First-principles data

GGA-PBEsol run on B1 In2 P3 [P3m1] finished: C33 = 194.8 GPa, C44 = 33.67 GPa
GGA-PBEsol run on ordered Ga0.5Al0.5N [R3m] finished: C33 = 419.2 GPa, C44 = 44.38 GPa
GGA-PBEsol run on AlSc2InN4 [P4/mmm] finished: C33 = 347.9 GPa, C44 = 157.7 GPa, hole effective mass mh* harmonically averaged over directions = 0.509 m0
GFN1-xTB (tight binding) run on SnSi4Ge5 [I-4m2] finished: C33 = 105.8 GPa, C44 = 39.16 GPa, ν (Hill average) = 0.301, empirical Vickers hardness estimate = 5.116 GPa, longitudinal acoustic velocity (polycrystalline average) = 5.381 km s⁻¹, shear sound speed (polycrystalline) = 2.870 km s⁻¹
r²SCAN run on IrO2 [P42/mnm] finished: C33 = 668.4 GPa, C44 = 116.5 GPa, ν (Hill average) = 0.339
GGA-PBE run on AlCl3 [R-3c] finished: C33 = 98.50 GPa, C44 = 37.88 GPa
DFT-LDA run on wurtzite GaN [P63mc] finished: C33 = 404.0 GPa, C44 = 93.43 GPa, ν (Hill average) = 0.267, empirical Vickers hardness estimate = 16.58 GPa, longitudinal acoustic velocity (polycrystalline average) = 7.447 km s⁻¹, shear sound speed (polycrystalline) = 4.200 km s⁻¹ [observed: C33 = 398 GPa (wurtzite, single crystal, bulk), C44 = 105 GPa (wurtzite, single crystal, bulk), Poisson's ratio = 0.18 (single crystal, 298 K), nanoindentation hardness = 15.5 GPa (wurtzite, 300 K), longitudinal speed of sound = 7.799 km/s (single crystal, average of measured single-crystal elastic constants), transverse speed of sound = 4.444 km/s (single crystal, average of measured single-crystal elastic constants)]
r²SCAN run on Al1 Cu2 Ga1 O4 [P-3m1] finished: C33 = 557.6 GPa, C44 = 34.99 GPa, ν (Hill average) = 0.319, longitudinal acoustic velocity (polycrystalline average) = 7.006 km s⁻¹, shear sound speed (polycrystalline) = 3.613 km s⁻¹, Debye temperature (elastic) = 551.3 K